Computed values

formula & space group & case & method & remark & result & lab value \\
\hline
Ga3Al2P5 & No. 119 & - & WC & - & average electron effective mass 0.31 m0 & - \\
α-Ta2C & P-3m1 & -1% biaxial strain in the (0001) plane & revPBE & - & V/N 14 Å³ per atom & unstrained Ta2C (P-3m1): volume = 13.77 Å³/atom (293 K, diffraction) \\
cristobalite-type BPO4 & I-4 & - & DFT-PBEsol & - & static dielectric constant 5 & - \\
NaYPb2O6 & No. 123 & - & SevenNet-l3i5 (machine-learned potential) & - & K0 114 GPa & - \\
rutile SnO2 & - & - & DFT (r2SCAN) & doubtful: it includes the strain energy of another functional's geometry & formation enthalpy -1.9 eV/atom & formation enthalpy = -138.8 kcal/mol (rutile) \\
B1 BaO & - & P = 4 GPa & DFT (LDA) & without LO-TO splitting & highest phonon wavenumber at q = 0 (without LO–TO splitting) 145 cm^-1 & BaO (Fm-3m) at ambient pressure: highest zone-centre phonon = 146 cm⁻¹ (infrared TO mode) \\
bcc Fe & Im-3m & - & DFT-PBEsol & - & V/N 11 Å³ per atom & volume = 11.77 Å³/atom (300 K, diffraction) \\
Mn2AsPO6 & - & sheet & r2SCAN+rVV10 & not the ground state & conduction band minimum below the vacuum level 3.0 eV & - \\
SrPdGa3 & No. 63 & +3% [100] uniaxial strain & DFT (LDA) & - & average DOS within approximately ±0.2 eV of the Fermi level 0.311 states/eV per atom & - \\
Na3CoP2O8 & No. 15 & - & PBE+U & - & V/N 12 Å³ per atom & - \\
In2NSb & No. 160 & - & LAK & doubtful & mean Fermi speed 5.597 10⁵ m/s & - \\
GaAlNAs & P3m1 & +1.6% biaxial strain in the (0001) plane, other dimensions held & DFT-PBE & - & average DOS within approximately ±0.2 eV of the Fermi level 0.102 states/eV per atom & - \\
hexagonal close-packed W & - & - & MACE-MPA-0 (machine-learned potential) & without LO-TO splitting & highest phonon wavenumber at q = 0 (without LO–TO splitting) 142 cm^-1 & - \\
VOBr & - & sheet & SevenNet-0 (machine-learned potential) & - & average in-plane Young's modulus Y2D 85.24 N/m & - \\
CsYCdSe3 & No. 63 & - & DFT (LDA) & - & V/N 29 Å³ per atom & volume = 30.91 Å³/atom (153 K, diffraction) \\
MgFeO3 & R-3 & +2% biaxial strain in the (0001) plane & DFT-PBE & - & total magnetic moment per atom 0.4 μB/atom & - \\
Y2O3 & No. 11 & under biaxial strain of -0.75% in the (010) plane & DFT (r2SCAN) & - & harmonic average of the effective mass of holes over crystal directions 1.229 m0; E_strained − E_unstrained 1.846 meV atom⁻¹; direction-averaged in-plane stress σip (positive for tension) -2.643 GPa & - \\
LiCrRu2 & No. 225 & under biaxial strain of +0.5% in the (001) plane & PET-MAD-S 1.6 (machine-learned potential) & without LO-TO splitting & highest phonon wavenumber at q = 0 (without LO–TO splitting) 506 cm^-1 & - \\
CuInBr4 & No. 10 & - & r2SCAN+D4 & - & average electron effective mass 0.46 m0 & - \\
Ti3Ru2Al3 & No. 25 & +1.6% [100] uniaxial strain & PET-OMat-S (machine-learned potential) & - & V/N 15 Å³ per atom & - \\
ScGaIn2O6 & No. 146 & - & DFT-PBEsol & - & harmonic average of the effective mass of holes over crystal directions 1.998 m0 & - \\
Sn3Si3C4Ge2 & No. 156 & +0.5% [1-100] uniaxial strain & vdW-DF-cx & - & average DOS within approximately ±0.4 eV of the Fermi level 0.148 states/eV per atom & - \\
C & No. 166 & under biaxial strain of -1% in the (0001) plane & DFT (LDA) & - & wavenumber of the lowest-lying optical phonon at the Brillouin zone centre (negative if imaginary) 13.09 cm^-1 & - \\
SnGeSi14 & P-42m & - & GFN1-xTB (tight binding) & - & V/N 23 Å³ per atom & - \\
BaSrZr2O6 & Amm2 & +1% biaxial strain in the (001) plane & DFT-PBEsol & - & V/N 15 Å³ per atom & - \\
anatase HfO2 & - & - & GW (G0W0 from PBEsol) & - & theoretical minimum direct band gap 6.742 eV & HfO2 (phase not stated): smallest direct gap = 5.9 eV \\
hexagonal close-packed Ni & - & - & DFT-PBE & - & average DOS within approximately ±0.2 eV of the Fermi level 2.065 states/eV per atom; spin polarisation of the electronic states near the Fermi level -83.21 %; largest atomic spin magnetic moment 0.700 μB & Ni (Fm-3m): ordered moment = 0.6 μB (for Ni, reduced to saturation at 0 K) \\
WC & No. 186 & - & DFT-PBEsol & - & V/N 12 Å³ per atom & WC (P-6m2): volume = 10.38 Å³/atom (diffraction) \\
Fe2Pt3Ni3 & No. 99 & under biaxial strain of -1.5% in the (001) plane & MACE-MPA-0 (machine-learned potential) & - & E_strained − E_unstrained 5.550 meV atom⁻¹; direction-averaged in-plane stress σip (positive for tension) -4.578 GPa & - \\
RuCuAl2 & No. 123 & under biaxial strain of -2% in the (100) plane & PET-OMat-S (machine-learned potential) & - & E_strained − E_unstrained 8.677 meV atom⁻¹; direction-averaged in-plane stress σip (positive for tension) -5.293 GPa & - \\
Ni2AuSn & No. 225 & - & DFT-PBE & - & V/N 15 Å³ per atom & - \\
MgZn2O3 & No. 12 & - & DFT-PBEsol & - & shortest O–X distance (X in the first shell) 2.107 angstrom; longest center-to-vertex distance in the O coordination polyhedron 2.143 angstrom & - \\